Calculated properties

Within GGA-PBEsol, Ag2Ti (P6/mmm, hexagonal) is found to have a formation energy from the elements of 0.04 eV atom⁻¹.
Cu4Pd8Sc3Y (Immm, orthorhombic) was studied in r²SCAN, where its formation energy from the elements equals -0.68 eV atom⁻¹.
Rh3Ga (Pm-3m) was studied in BEEF-vdW (remark: doubtful: it includes the strain energy of another functional's geometry), where its formation energy from the elements equals -0.25 eV atom⁻¹.
Au3Ba6As2P (Immm, orthorhombic) was studied in GGA-PBEsol, where its formation energy from the elements equals -0.93 eV atom⁻¹.
Within GGA-PBEsol, Ga3AlCu4Y2 (Amm2, orthorhombic) is found to have a formation energy from the elements of -0.44 eV atom⁻¹.
Within r²SCAN, SnZr2 (P63/mmc, hexagonal) is found to have a formation energy from the elements of -0.54 eV atom⁻¹.
Mo2SSe2Te (Cm, monoclinic) was studied in r2SCAN+D3(BJ), where its formation energy from the elements equals -0.70 eV atom⁻¹.
Within HSE, Cu2Ba2S3O (Fmmm, orthorhombic) is found to have a formation energy from the elements of -1.16 eV atom⁻¹.
Sn2Nb2ZrHf (I4mm, tetragonal) was studied in BLYP (remark: doubtful: it includes the strain energy of another functional's geometry), where its formation energy from the elements equals -0.16 eV atom⁻¹.
Within GAM, BiSnSc4 (Imma, orthorhombic) (remark: doubtful: it includes the strain energy of another functional's geometry) is found to have a formation energy from the elements of -0.31 eV atom⁻¹.
Within PET-OMat-S (machine-learned potential), Bi2Se3 (P21/m) is found to have a formation energy from the elements of -0.38 eV atom⁻¹. In experiments on Bi2Se3 (R-3m), the formation enthalpy is -140.2 kJ/mol (298 K).
NbNiAl2 (I-4m2) was studied in LDA (remark: doubtful: it includes the strain energy of another functional's geometry), where its formation energy from the elements equals -0.26 eV atom⁻¹.
Within r²SCAN, SnS2 (Pa-3) is found to have a formation energy from the elements of -0.24 eV atom⁻¹. In experiments on SnS2 (P-3m1), the formation enthalpy is -150 kJ/mol (298 K, thermochemical tables).
Within PET-OMat-S (machine-learned potential), Ni9Pd3CoMn2 (Cm, monoclinic) is found to have a formation energy from the elements of 0.04 eV atom⁻¹.
Within vdW-DF2, monoclinic InVO4 (C2/m) (remark: doubtful: it includes the strain energy of another functional's geometry) is found to have a formation energy from the elements of -2.28 eV atom⁻¹.
Nd2CN2O2 (P-3m1, trigonal) was studied in vdW-DF2 (remark: doubtful: it includes the strain energy of another functional's geometry), where its formation energy from the elements equals -2.29 eV atom⁻¹.
AuPt5Ca6 (Immm, orthorhombic) was studied in MACE-MPA-0 (machine-learned potential), where its formation energy from the elements equals -0.87 eV atom⁻¹.
Cd4ZnS3Se2 (Cm) was studied in HSE, where its formation energy from the elements equals -0.79 eV atom⁻¹.
BiZr2Sc (Cmcm, orthorhombic) was studied in SG4 (remark: doubtful: it includes the strain energy of another functional's geometry), where its formation energy from the elements equals -0.44 eV atom⁻¹.
Within AM05, Zn2MgSSe2 (P3m1, trigonal) (remark: doubtful: it includes the strain energy of another functional's geometry) is found to have a formation energy from the elements of -0.81 eV atom⁻¹.
Within GGA-PBEsol, Ba7Sb4O (C2/m, monoclinic) is found to have a formation energy from the elements of -1.27 eV atom⁻¹.
Within SevenNet-0 (machine-learned potential), BeSiAs2 (Pmn21, orthorhombic) is found to have a formation energy from the elements of -0.19 eV atom⁻¹.
Sc2Pt4AlSi (Amm2) was studied in r²SCAN, where its formation energy from the elements equals -1.23 eV atom⁻¹.
Sn3In5Au4 (I-42m, tetragonal) was studied in HSE, where its formation energy from the elements equals -0.21 eV atom⁻¹.